Calculated properties

crystal, symmetry, system, theory, remark, result, lab value
Ni₂CoFe, Pmma, -, PET-OMat-S (machine-learned potential), -, shear modulus (VRH average) 93.25 GPa; isotropic Young's modulus in the Voigt–Reuss–Hill (VRH) scheme 238.6 GPa; Poisson's ratio from the Hill-averaged bulk and shear moduli 0.279; longitudinal acoustic velocity (polycrystalline average) 5.889 km s⁻¹; aggregate shear-wave velocity V_S 3.259 km s⁻¹; Debye temperature from elastic constants 486.4 K, -
AlSc₂Ga₃PN₅, P3, (11-20) in-plane biaxial strain of +4.5%, DFT-PBEsol, -, electron effective mass m* 0.29 m₀, -
α-SnSe, Pnma, (100) in-plane biaxial strain of -1.6%, rev-vdW-DF2, -, "elastic strain energy 3.854 meV per atom; average in-plane normal stress (+ tensile, − compressive) -1.435 GPa", -
CoAgAsO₄, P2₁/c, -, PBE+U, -, total magnetic moment per atom 0.00 μ_B/atom, -
TiHfPb₂O₆, P4mm, -, MACE-MPA-0 (machine-learned potential), -, single-crystal elastic constant C11 240.0 GPa; single-crystal elastic constant C12 75.05 GPa; single-crystal elastic constant C13 80.32 GPa; single-crystal elastic constant C33 103.8 GPa; single-crystal elastic constant C44 -126.6 GPa, -
MoWNb₂S₈, P3m1, -, r2SCAN+D3(BJ), -, cell volume per atom 18.6 Å³/atom, -
Zn₄GeSiO₈, I-4, "+4.5% [100] uniaxial strain, lateral dimensions fixed", MACE-MPA-0+D3(BJ) (machine-learned potential), -, elastic strain energy 11.60 meV per atom; uniaxial normal stress (compression negative) 6.888 GPa, -
AlInN₂, P3m1, under an applied pressure of 3 GPa, DFT-PBE, -, calculated lowest direct bandgap 0.943 eV, "Al0.5In0.5N (alloy, wurtzite, P63mc): optical gap 2.56 eV (film, sputtered on sapphire, degenerate n-type 10^20-10^21 cm-3, Burstein-Moss shifted)"
33R-SiC, R3m, -3% [1-100] uniaxial strain, GFN1-xTB (tight binding), -, electron effective mass m* 0.57 m₀, unstrained SiC (phase not stated): electron mass 0.6 m_e (mean value)
SnGa₃, Cm, -, MACE-MPA-0 (machine-learned potential), -, formation energy per atom 0.04 eV per atom, -
Li8PbO6, R-3, +0.8% uniaxial strain along [0001], PBE0@PBE, -, calculated E_gap 4.69 eV, -
Ta₂ZrHfSi₄, Pmm2, -, MS2, -, density of states within about 0.2 eV of the Fermi energy 0.390 states/eV per atom, -
D03 AlFe₃, -, lattice parameters set to Fe₃Ga values, DFT-r2SCAN, -, density of states within about 0.2 eV of the Fermi energy 0.955 states/eV per atom; ⟨v_F⟩ 3.026 10⁵ m/s; spin polarization P close to the Fermi level -64.93 %; largest single-site spin moment (m_max) 2.615 Bohr magnetons, "unstrained AlFe3 (D03, Fm-3m): ordered moment 2.14 μB (for Fe, the other Fe site, not Fe1)"
Ga8SnGeO16, P-1, -, GFN1-xTB (tight binding), -, lowest q = 0 optical phonon frequency ν_opt (minus sign if imaginary) 71.82 cm-1, -
NbNaN₂, R-3m, (0001) in-plane biaxial strain of +3%, DFT-r2SCAN, -, electron effective mass m* 0.74 m₀, -
Zn₅HgSeTe₅, P3m1, -, Stillinger-Weber (force field), -, B_0 53 GPa, -
GaInP₂, P3m1, -, DFT-PBE, -, single-crystal elastic constant C33 146.1 GPa; single-crystal elastic constant C44 31.52 GPa; Poisson's ratio from the Hill-averaged bulk and shear moduli 0.257; Vickers hardness (empirical model) 5.713 GPa; longitudinal acoustic velocity (polycrystalline average) 5.168 km s⁻¹; aggregate shear-wave velocity V_S 2.955 km s⁻¹, -
NbAlO₄, P2₁, -, DFT-PBEsol, doubtful, electron effective mass m* 2.54 m₀, -
Rh₂YSi₂, I4/mmm, under an applied pressure of 4 GPa, MACE-MPA-0 (machine-learned potential), without LO-TO splitting, highest-frequency Γ mode without LO–TO splitting 444 cm-1, -
Zn₃CdS₂Se₂, R3m, (11-20) in-plane biaxial strain of -1.2%, DFT-PBEsol, -, lowest q = 0 optical phonon frequency ν_opt (minus sign if imaginary) 35.78 cm-1, -
GeO₂, P4₂/mnm, lattice parameters set to TiO₂ values, DFT-PBE, -, single-crystal elastic constant C33 385.9 GPa; single-crystal elastic constant C44 97.89 GPa; Poisson's ratio from the Hill-averaged bulk and shear moduli 0.169; longitudinal acoustic velocity (polycrystalline average) 6.576 km s⁻¹; aggregate shear-wave velocity V_S 4.150 km s⁻¹; Debye temperature from elastic constants 617.4 K, "unstrained GeO2 (P42/mnm): C33 599.4 GPa (single crystal, ultrasonics); unstrained GeO2 (rutile structure, P42/mnm): C44 161.5 GPa (298 K); unstrained GeO2 (rutile, P42/mnm): Poisson's ratio 0.256 (293 K, Hill average of single-crystal elastic constants, ultrasonic pulse), longitudinal speed of sound 8.56 km/s (293 K, Hill average of single-crystal elastic constants, ultrasonic pulse), transverse speed of sound 4.85 km/s (polycrystal), Debye temperature 773.3 K (293 K, from elastic constants, Hill average of single-crystal elastic constants, ultrasonic pulse)"
Nb₂TaK₃O₉, Cmmm, -1% [010] uniaxial strain, DFT (LDA), -, calculated E_gap 1.52 eV, -
rock-salt GeSe, Fm-3m, -, LDA+SOC, doubtful: so small a gap may close between the k-points, calculated E_gap 0.06 eV, "GeSe (orthorhombic, Pnma): band gap 1.16 eV"
BiCuLi₂, Fm-3m, -, DFT-PBEsol, -, density of states within about 0.2 eV of the Fermi energy 0.337 states/eV per atom; ⟨v_F⟩ 7.313 10⁵ m/s; single-crystal elastic constant C11 41.55 GPa; single-crystal elastic constant C12 48.79 GPa; single-crystal elastic constant C44 41.46 GPa, -